hybrid DFT (HSE06) run on MoSSe (space group No. 187), Cl substituting for Se (ClSe), site fraction 1/8 finished: computed widest gap near the Fermi level = 0.718 eV, computed gap between filled and empty levels = 0.000 eV, net spin moment of the cell = 1 μB, largest spin moment on one atom = 0.214 μB [expt.: MoSSe (Janus 1H monolayer, P3m1): optical gap 1.75 eV (monolayer, 77 K, photoluminescence)]